rhombohedral ZnCd2MgSe4 (R3m) / MACE-MPA-0 (machine-learned potential) / bulk modulus B 44 GPa
tetragonal SnCaTe2 (P4/mmm) / DFT-PBEsol / elastic stiffness c33 116.2 GPa / elastic stiffness c44 12.71 GPa / Poisson's ratio (Hill) 0.266 / vL (polycrystal) 3.760 km s⁻¹ / transverse wave speed cT in a polycrystalline solid 2.124 km s⁻¹ / Debye temperature ΘD from the average sound velocity 223.5 K
tetragonal AlTa8 (I4/mmm), (001) in-plane biaxial strain of +0.5% / EAM (force field) / cell volume per atom 18.2 Å³ per atom
orthorhombic Sn8AuAg (C222), (100) in-plane biaxial strain of +2% / DFT-PBEsol (remark: without LO-TO splitting) / highest-frequency Γ mode without LO–TO splitting 140 1/cm
TaW3 (P2/m) / HSE03+SOC / DOS near EF (about ±0.2 eV) 0.265 states/eV per atom / average Fermi velocity 7.891 10⁵ m/s
orthorhombic Ge5Si2C (Cmm2), at p = 12 GPa / PET-OMat-S (machine-learned potential) / cell volume per atom 17.3 Å³ per atom
AlB6N4P3 (R3m), +1.5% biaxial strain in the (0001) plane / DFT-HSE06 / cell volume per atom 9.2 Å³ per atom
monoclinic Pd8Mo3Nb (C2/m) / DFT-r2SCAN / cell volume per atom 15.0 Å³ per atom
cubic AlY3N (Pm-3m), (111) in-plane biaxial strain of +0.8% / DFT-r2SCAN / phonon-limited basal-plane resistivity at 300 K 26.30 μΩ·cm / phonon contribution to the c-axis resistivity at 300 K 26.06 μΩ·cm / e-ph coupling constant 0.224 / electron mean free path at 300 K 8.951 nm
monoclinic LiRbI2O6 (Pm) / HSE12s / cell volume per atom 20.1 Å³ per atom
trigonal ZnHgS2 (P3m1) / DFT-HSE06 / unit-cell parameter a 3.995 angstrom / lattice constant c 13.24 angstrom / theoretical density 5.991 g/cm3 / average nearest-neighbor distance 2.421 angstrom
tetragonal PdSc2Mg2 (I4/mmm) / HISS (remark: without LO-TO splitting) / highest-frequency Γ mode without LO–TO splitting 271 1/cm
monoclinic Ta3W2 (C2/m), with the lattice vectors of Nb2Ta3 / DFT-HSE06 / DOS near EF (about ±0.2 eV) 0.727 states/eV per atom
tetragonal CuNa4KO2Se (P4/mmm) / N12 / direction-averaged hole mass mh (harmonic mean) 1.268 m0 / Voigt–Reuss–Hill shear modulus 17.91 GPa / modulus of elasticity (Hill average) 46.15 GPa / elastic stiffness c11 61.30 GPa / elastic stiffness c12 17.83 GPa
2H-SiC (P63mc), shear strain of +4.5% between the [1-100] and [0001] directions / DFT-PBEsol / strain-induced change in total energy 9.795 meV per atom / shear stress τ 6.722 GPa
rhombohedral AuSr2O2Cl (R-3m) / WC / CBM effective mass 0.67 m0
triclinic AgSO4 (P-1), (010) in-plane biaxial strain of -1.5% / WC / cell volume per atom 13.3 Å³ per atom
orthorhombic Re2TaTi (Pmmm) / SevenNet-l3i5 (machine-learned potential) / Voigt–Reuss–Hill shear modulus 32.03 GPa / modulus of elasticity (Hill average) 92.16 GPa / Poisson's ratio (Hill) 0.439 / vL (polycrystal) 4.313 km s⁻¹ / transverse wave speed cT in a polycrystalline solid 1.427 km s⁻¹ / Debye temperature ΘD from the average sound velocity 192.4 K
monoclinic CdSr2O2Br2 (C2/m) / r2SCAN+D3(BJ) / CBM effective mass 0.39 m0
Nb3VC2N2 (R-3m) / DFT-PBEsol / formation energy -0.87 eV per atom
Ga2Al3P3Bi2 (Imm2) / PET-OMAD-S (machine-learned potential) / minimum optical phonon frequency ω_min at the Γ point (imaginary modes negative) 43.30 1/cm / lattice thermal conductivity at 300 K, averaged over x, y and z 8.837 W/(m·K) / average lattice thermal conductivity of the isotopically pure crystal at 300 K 8.866 W/(m·K)
cubic MgCa3 (Pm-3m) / DFT (LDA) / cell volume per atom 34.7 Å³ per atom
orthorhombic AlNiTa (Imma) / DFT-PBEsol / cell volume per atom 13.7 Å³ per atom
La5YAu4In2 (I4mm), on the lattice of La5YAu4Ag2 / optB86b-vdW / computed VBM–CBM gap 0.00 eV
Ge3Te4 (R-3m), on the lattice of Sn3Te4 / r2SCAN+rVV10 / average nearest-neighbor distance 2.875 angstrom / average Ge-site bond length (6 nearest neighbors) 2.963 angstrom
Ag2CO3 (P21/m), -0.75% biaxial strain in the (010) plane / PET-OMat-S+D3(BJ) (machine-learned potential) (remark: without LO-TO splitting) / highest-frequency Γ mode without LO–TO splitting 1484 1/cm
tetragonal Ti2ZrHfP2 (I4mm) / PET-OMat-S (machine-learned potential) / cell volume per atom 16.3 Å³ per atom
trigonal Al5InAs3Sb3 (P3m1), (11-20) in-plane biaxial strain of -0.5% / DFT (LDA) / computed minimum vertical band gap 0.256 eV
tetragonal GeS2 (I-42d), +2.4% uniaxial deformation along [110], cell otherwise fixed / DFT-PBEsol / minimum optical phonon frequency ω_min at the Γ point (imaginary modes negative) 85.47 1/cm
tetragonal Mn2PrGe2 (I4/mmm) / DFT-PBEsol (remark: doubtful: the run may have ended in a false, metastable or unconverged electronic or spin state) / DOS near EF (about ±0.4 eV) 2.021 states/eV per atom / spin polarization near EF 61.67 % / largest atomic spin magnetic moment 1.923 Bohr magnetons; vs observed: ordered moment = 2.8 μB (for Mn, 2 K, neutron diffraction)
hexagonal In2ZnIr (P63/mmc) / PET-OMAD-S (machine-learned potential) / minimum optical phonon frequency ω_min at the Γ point (imaginary modes negative) 58.45 1/cm
Y2ScZn (P4mm) / HSEsol / computed VBM–CBM gap 0.00 eV